Simulation summary

Ti2PdPtGeSi in P-4m2, 2 + 2 superlattice; DFT (PBE); cell volume per atom: 17 Å³/atom
PtPdGe2 in #26, 1:1 superlattice; MACE-MPA-0 (machine-learned potential); arithmetic mean of the Voigt and Reuss shear moduli: 42.24 GPa; E_Hill: 114.2 GPa; maximum zone-centre vibrational frequency of the computational cell: 213.2 1/cm
SnBiSbTe4, sheet, two layers, parallel, Te over Bi; DFT (LDA) (remark: doubtful); valence band maximum below the vacuum level: 5.0 eV
Ga2AsP in #115, 2:2 superlattice; DFT (PBE); volumetric mass density: 4.580 g/cm3; mean nearest-neighbor separation: 2.428 Å; a: 3.978 Å; lattice parameter c: 11.24 Å; mean interatomic distance between phosphorus and its 4 nearest neighbouring atoms: 2.405 Å; mean interatomic distance between arsenic and its 4 nearest neighbouring atoms: 2.467 Å
Li2CuHgSb2 in P3m1, 4 + 4 superlattice; DFT (PBEsol); cell volume per atom: 20 Å³/atom
TaZrCN in #123; DFT (PBEsol); cell volume per atom: 11 Å³/atom
SnS2, sheet, two layers, turned 180°, S over a deeper S; DFT (PBEsol); calculated min. direct gap: 1.600 eV
AlSc2InO6 in #146; DFT (LDA); Debye temperature Θ_D from the average sound velocity: 620.4 K
MoZrN2 in #187; PET-MAD-S 1.6 (machine-learned potential); bulk modulus K: 216 GPa
Mg2PbHgSe4 in #156, 1:1 superlattice; RPBE; calculated E_gap: 0.9 eV
WS2, 2D sheet, bilayer, parallel stacking, S over S; DFT (LDA); electron affinity: 4.1 eV
GaInAsP in #6, 2:2 superlattice; DFT (PBEsol); volumetric mass density: 5.036 g/cm3; mean nearest-neighbor separation: 2.462 Å; a: 8.142 Å; unit cell dimension b: 4.074 Å; lattice parameter c: 17.32 Å; conventional-cell β: 90.00 degrees
MoSSe, sheet, two layers, turned 180°, S over Mo; PBE+D3(BJ); bilayer E_bind per unit area: 0.523 J m⁻²
Ge; Tersoff (force field); arithmetic mean of the Voigt and Reuss shear moduli: 58.05 GPa; E_Hill: 138.7 GPa; elastic stiffness constant C11: 138.5 GPa; elastic stiffness constant C12: 44.42 GPa; elastic stiffness constant C44: 66.83 GPa [expt.: shear modulus 55.3 GPa, Young's modulus 141 GPa (orientation average), C11 129.8 GPa (diamond structure, elastic wave velocity), C12 48.26 GPa (diamond, single crystal, 298 K), C44 68 GPa (single crystal, 298 K, adiabatic)]
Ti4P2IBr in #187, 2:2 superlattice; DFT (PBE); cell volume per atom: 18 Å³/atom
ZrHfBr3Cl3 in #157, 1:1 superlattice; rev-vdW-DF2; cell volume per atom: 29 Å³/atom
RhYAs in #109; DFT (LDA); DOS near E_F (about ±0.4 eV): 0.523 states/eV per atom
HfSe2, 2D sheet, bilayer, 180° twist, Se on top of Se; PBE+D3(BJ); electron affinity: 5.1 eV
NbTaLi2O6 in #146, 2:2 superlattice; DFT (PBEsol); reciprocal of the direction-averaged inverse hole effective mass: 1.895 m_e
NbZrTa2Si3Ge in #6, 1:1 superlattice; DFT (LDA); calculated E_gap: 0.0 eV
NbS2, 2D sheet, 2L, θ = 180°, S atop Nb; rev-vdW-DF2; calculated E_gap: 0.0 eV
InAlGa2N2As2 in #156, 1:1 superlattice; DFT (PBEsol); DOS near E_F (about ±0.4 eV): 0.225 states/eV per atom
Al2GaIn3As6 in #115; WC (remark: doubtful: it includes the strain energy of another functional's geometry); formation enthalpy: -0.3 eV per atom
NiMnY2O6 in #187, 1:1 superlattice; DFT (r2SCAN) (remark: doubtful: the k-mesh, or the interpolation on it, may be too coarse); DOS near E_F (about ±0.4 eV): 0.186 states/eV per atom; spin polarization near the Fermi level: 14.12 %